* Au2O3 [Fdd2]: CHGNet 0.3.0 (machine-learned potential) cell volume per atom 14.2 Å^3/atom; vs measured: volume = 12.95 Å³/atom (diffraction)
* InScN2 [No. 123]: PBEsol incompressibility 194 GPa
* ReTiSr2O6 [No. 225]: MACE-MPA-0 (machine-learned potential) lowest zone-center optical phonon frequency (negative if imaginary) -73.80 1/cm
* Heusler AlRu2Nb: AM05+SOC D(E) averaged from about 0.2 eV below to about 0.2 eV above EF 0.082 states/eV per atom
* Ti3ZrO8 [No. 65]: HSE06 calculated minimum direct energy gap 3.522 eV
* TaCrC2 [No. 123]: PBEsol a-axis length 3.055 Å, c-axis length 4.294 Å, density 10.65 g/cm³, nearest-neighbor distance averaged over all atoms 2.147 Å
* CdAuSb [No. 216]: PET-OMat-S (machine-learned potential) lowest zone-center optical phonon frequency (negative if imaginary) 59.24 1/cm
* Sr6N2PSb [P4/mmm]: PET-OMat-S (machine-learned potential) G_VRH 38.29 GPa, Hill Young's modulus EH 90.33 GPa, elastic constant C11 105.8 GPa, elastic constant C12 18.63 GPa, elastic constant C13 16.96 GPa, elastic constant C33 106.1 GPa
* Ti3HfO8 [No. 65], uniaxial [010] strain of +1.5%: PBEsol calculated energy band gap 1.96 eV
* BiSbTe3 [No. 160], +4.5% [11-20]/[1-100] shear strain: PBE+D3(BJ) nearest-neighbor distance averaged over all atoms 3.040 Å, minimum first-shell coordination distance d_min of Bi 3.044 Å, largest Bi–ligand distance in the first coordination shell 3.256 Å
* Ti3Bi4O12 [No. 12], (001) biaxial strain, ε∥ = +1.6%, ε⊥ = 0: PET-OMat-S (machine-learned potential) E_strain 4.427 meV per atom, average in-plane stress (σxx + σyy)/2 (tensile > 0) 3.085 GPa
* FeScO3 [No. 9]: PBE+U a-axis length 10.09 Å, lattice parameter b 5.826 Å, c-axis length 11.66 Å, angle between the a and c axes of the conventional cell 90.10 degrees
* MoPbO5 [No. 38]: PBEsol heat of formation -1.36 eV per atom
* HfSrCO [No. 160], (0001) biaxial strain, ε∥ = -2.4%, ε⊥ = 0: HSE06@PBE calculated energy band gap 1.60 eV
* Cd2SeS [No. 115]: SCAN (remark: doubtful: the result may have an error that comes from the set-up or the analysis) lowest zone-center optical phonon frequency (negative if imaginary) 95.15 1/cm
* TiOHCl [No. 25]: PBE cell volume per atom 13.0 Å^3/atom
* w-BN, (0001) biaxial strain, ε∥ = +1.5%, ε⊥ = 0: PBE (remark: without LO-TO splitting) highest-frequency Γ mode without LO–TO splitting 1096 1/cm; vs measured: unstrained BN (hexagonal, AA' stacking, P63/mmc): highest zone-centre phonon = 1366 cm⁻¹ (Raman spectroscopy)
* MgGaAlO4 [No. 160], at p = 9 GPa: PBEsol static dielectric constant ε0 11.4
* rock-salt CsF [Fm-3m], +3% biaxial strain in the (001) plane: PBEsol lowest zone-center optical phonon frequency (negative if imaginary) 80.63 1/cm, ⟨ε∞⟩ 2.358, zero-frequency electronic refractive index (directional average) 1.536, Δn (ne − no) 0.014; vs measured: unstrained CsF (Fm-3m): electronic permittivity = 2.2, refractive index = 1.478 (291 K)
* Sn3Ni2O8 [No. 5]: PBE+U cell volume per atom 12.5 Å^3/atom
* TaScO4 [No. 7], at p = 6 GPa: vdW-DF-C09 (remark: doubtful) hole effective mass (harmonic mean over directions) 1.742 m₀
* BAlAsSb [P3m1], at 4 GPa: PBE D(E) averaged from about 0.4 eV below to about 0.4 eV above EF 0.072 states/eV per atom
* WTaC2 [R-3m]: LAK (remark: doubtful: it includes the strain energy of another functional's geometry) heat of formation -0.15 eV per atom
* MgGeN2 [No. 160], -0.75% (0001) biaxial strain: HSE06@PBE calculated energy band gap 1.57 eV; vs measured: MgGeN2 (Pna21): band gap = 4.28 eV (film, optical transmittance)
* MgZnO2 [Pmmn], +2.4% uniaxial strain along [001]: r2SCAN cell volume per atom 9.6 Å^3/atom
* MoSe2, sheet, -1% biaxial strain in its plane: PBEsol ionization potential (IP) 5.31 eV
* Ca6AuMg [C2/m]: PET-OMAD-S (machine-learned potential) heat of formation -0.16 eV per atom
* PdPt3GeSi3 [No. 6], uniaxial [010] strain of -1.2%: PBEsol largest Pt–ligand distance in the first coordination shell 2.984 Å, mean strain normal to the load axis 0.446 %
* SnSi4Ge5 [No. 82]: GFN1-xTB (tight binding) elastic constant C13 58.74 GPa, elastic constant C33 112.7 GPa, elastic constant C44 44.78 GPa, Poisson's ratio (Hill) 0.294, Vickers hardness HV from an empirical formula 5.497 GPa, polycrystalline P-wave velocity 5.495 km s⁻¹
* cubic perovskite KBiO3 [Pm-3m]: PW91 cell volume per atom 15.6 Å^3/atom
* NiTiSi3 [No. 65]: PBE calculated Eg sampled on the k-grid (possibly larger than the full-zone gap, set to 0 when less than 0.1 eV) 0.00 eV
* B1 ScS: PET-MAD-S 1.6 (machine-learned potential) cell volume per atom 17.7 Å^3/atom; vs measured: volume = 17.23 Å³/atom (diffraction)